Calculations on wurtzite CdS (P63mc) (-1.5% biaxial strain in the (0001) plane) with HSE06 hybrid DFT yield a theoretical direct band gap of 2.127 eV. Experiment gives unstrained CdS (P63mc) a band gap of 2.58 eV (at 1.3 K).
With r2SCAN+D3(BJ), we obtain for ordered In$_{0.75}$Ga$_{0.25}$Te (P3m1) (biaxially strained by -1% in the (0001) plane) a mean atomic volume of 34.0 Å^3/atom.
Calculations on ordered HfSSe$_{0.5}$Te$_{0.5}$ (P3m1) with vdW-DF yield an E$_{f}$ of -1.24 eV per atom.
Calculations on Ru$_{2}$P (Fm$\bar{3}$m) with PET-OMat-S (machine-learned potential) (remark: without LO-TO splitting) yield a top zone-centre optical mode of 353 cm⁻¹.
With r2SCAN meta-GGA, we obtain for HfGeO$_{4}$ (Cmmm) (cell parameters taken from TiGeO$_{4}$) a minimum optical phonon frequency ω$_{min}$ at the Γ point (imaginary modes negative) of -81.58 cm⁻¹.
With DFT-LDA, we obtain for AgO (P4$_{2}$/mmc) (biaxially strained by +0.75% in the (001) plane) a mean atomic volume of 13.9 Å^3/atom. When unstrained AgO (C2/c) is measured, the volume is 13.31 Å³/atom (diffraction).
With vdW-DF-cx, we obtain for MoSTe (R3m) (+2.4% biaxial strain in the (0001) plane, other dimensions held) a minimum optical phonon frequency ω$_{min}$ at the Γ point (imaginary modes negative) of 160.7 cm⁻¹.
Calculations on CaZn$_{2}$PAs (P3m1) with DFT (PBEsol) yield a reciprocal of the direction-averaged inverse hole effective mass of 0.183 m₀.
Calculations on KAlF4 (I-4m2) with PET-MAD-S 1.6+D3(BJ) (machine-learned potential) yield a Voigt–Reuss–Hill shear modulus of 13.58 GPa, an aggregate Young's modulus Y (VRH) of 35.29 GPa, an elastic constant C$_{11}$ of 55.93 GPa, an elastic constant C$_{12}$ of 25.30 GPa, an elastic constant C$_{13}$ of 16.88 GPa and an elastic constant C$_{33}$ of 39.83 GPa.
With DFT (PBEsol), we obtain for ordered InP$_{0.6}$As$_{0.4}$ (R3m) (under an applied pressure of 3 GPa) a mean atomic volume of 25.3 Å^3/atom.
Calculations on ordered In$_{0.5}$Ga$_{0.5}$N (P3m1) (uniaxial [1$\bar{1}$00] strain of -4.5%) with DFT (PBE) yield a mean atomic volume of 13.6 Å^3/atom.
With r2SCAN meta-GGA, we obtain for Sn$_{2}$SiN$_{4}$ (Fd$\bar{3}$m) a bulk modulus B of 230 GPa.
With PET-MAD-S 1.6 (machine-learned potential), we obtain for Cu$_{2}$SbI (P3m1) (remark: doubtful: it includes the strain energy of another functional's geometry) an E$_{f}$ of -0.02 eV per atom.
With DFT (PBEsol), we obtain for ordered W$_{0.75}$Mo$_{0.25}$O$_{3}$ (I4mm) (uniaxial [110] strain of -2.4%) a mean atomic volume of 13.8 Å^3/atom.
Calculations on full-Heusler NbFe$_{2}$Al (Fm$\bar{3}$m) with SevenNet-0 (machine-learned potential) yield a mean atomic volume of 13.0 Å^3/atom.
Calculations on antiperovskite Sc$_{3}$BIn (Pm$\bar{3}$m) with revTPSS yield a near-Fermi-level density of states (DOS, window half-width ≈ 0.2 eV) of 0.932 states/eV per atom.
Calculations on α-cadmium sulfate with DFT (PBE) yield a mean atomic volume of 13.1 Å^3/atom. When it is measured, the volume is 12.12 Å³/atom (diffraction).
With DFT-LDA, we obtain for Rh$_{3}$Co$_{7}$ (P3m1) (biaxially strained by -1% in the (0001) plane) a theoretical electronic band gap of 0.00 eV.
With PET-OMat-S+D3(BJ) (machine-learned potential), we obtain for zinc-blende InSb (F-43m) (remark: without LO-TO splitting) a top zone-centre optical mode of 168 cm⁻¹. In experiments on it, the highest zone-centre phonon is 179.6 cm⁻¹ (zincblende, 300 K, polarized micro-Raman).
Calculations on TiTaWN$_{3}$ (Pm) with DFT (PBEsol) yield an E$_{f}$ of -1.27 eV per atom.
With DFT (PBEsol), we obtain for TiSnO$_{4}$ (Pnc2) (uniaxial [010] strain of -1.6%) a theoretical direct band gap of 2.821 eV.
With r2SCAN+rVV10, we obtain for L11 NiCu a mean atomic volume of 10.7 Å^3/atom.
Calculations on MoSSe (P3m1) with DFT-LDA (remark: doubtful: it includes the strain energy of another functional's geometry) yield an E$_{f}$ of -0.90 eV per atom.
With DFT (PBE), we obtain for MgS$_{2}$ (R$\bar{3}$m) (initially C2/m) (remark: doubtful) an average electronic part of the relative permittivity of 6.031 and a static refractive index n(0) averaged over directions of 2.456.